DFT results

formula	space group	case	method	remark	result	lab value
rutile stannic oxide	No. 136	-	r2SCAN	-	calculated smallest direct gap 1.584 eV	band gap = 3.8 eV (rutile, powder, UV-vis-NIR diffuse reflectance)
Zr₂GeO₆	No. 164	-	PBEsol	-	directional harmonic mean hole mass ⟨1/m_h*⟩⁻¹ 0.981 mₑ	-
ZnPdMg₂	No. 123	-0.5% strain applied along the [001] axis	PBEsol	-	volume 16.3 Å³/atom	-
IrMoSe₂Te₂	No. 10	-	MACE-MPA-0 (machine-learned potential)	-	lowest ω_opt(Γ) (< 0 if imaginary) 56.20 cm^-1	-
NiFeB₂	No. 26	-	PBEsol	doubtful	average DOS within approximately ±0.2 eV of the Fermi level 0.226 states/eV per atom	-
InSbSe₃	No. 160	-	HSE06	-	calculated E_gap 0.55 eV	InSbSe3 (α, orthorhombic): band gap = 1.1 eV
Ru₂BiTiO₆	No. 146	+1% (112̄0) biaxial strain	MACE-MPA-0 (machine-learned potential)	-	strain energy 0.684 meV per atom; direction-averaged in-plane stress σ_ip (positive for tension) 0.970 GPa	-
HgZn	P4/mmm	-	PBE	-	volume 20.4 Å³/atom	-
zirconium nitride bromide	-	freestanding sheet, under an in-plane biaxial strain of -1%	RPBE	-	CBM effective mass 0.57 mₑ	-
In3Ga2AlN6	P3m1	-1.5% uniaxial strain along [11-20]	GFN1-xTB (tight binding)	-	strain energy 1.040 meV per atom; stress along the uniaxial loading direction (positive for tension) -1.516 GPa	-
Hf3ZrS5Se3	Cm	+1% biaxial strain in the (100) plane, other dimensions held	PBE+D3(BJ)	-	calculated E_gap 0.55 eV	-
TaNbC2	P-6	-	PBEsol	-	volume 11.9 Å³/atom	-
Th₃Si₂	No. 127	-	r2SCAN+SOC	-	average DOS within approximately ±0.2 eV of the Fermi level 0.772 states/eV per atom	-
ordered In₀.₇₅Al₀.₂₅P₀.₅As₀.₅	No. 8	-	PBEsol	-	average distance from the In site to its 4 nearest neighbors 2.576 Å	-
anatase TiO2	I41/amd	-	PBE	-	low-frequency dielectric constant 59.5	static permittivity = 31 (anatase)
AlIn₆As₇	No. 119	-1.5% strain applied along the [110] axis	PBEsol	-	mean transverse strain ε_trans 0.544 %	-
ZnNi₂Ti	No. 225	-	LAK	-	volume 12.9 Å³/atom	-
Cu3PTe4	I-42m	+1% biaxial strain in the (100) plane	MACE-MPA-0 (machine-learned potential)	-	volume 26.5 Å³/atom	-
Co₃Fe	No. 65	+2.25% strain applied along the [001] axis	PBEsol	-	distance from iron to the furthest atom in its first coordination sphere 2.537 Å; mean transverse strain ε_trans -0.682 %	-
VTiHfN₃	No. 107	-	optB88-vdW	-	calculated E_gap 0.00 eV	-
B₅P₃Sb₂	No. 160	-	r2SCAN	-	volume 14.2 Å³/atom	-
LiZn2InTe4	I-42m	at 0.5 GPa	LDA	-	CBM effective mass 0.12 mₑ	-
HgSiO3	C2/m	-	vdW-DF	doubtful	directional harmonic mean hole mass ⟨1/m_h*⟩⁻¹ 2.162 mₑ	-
aluminium tantalate	No. 65	+2% (100) biaxial strain	PBE	-	calculated E_gap 1.98 eV	-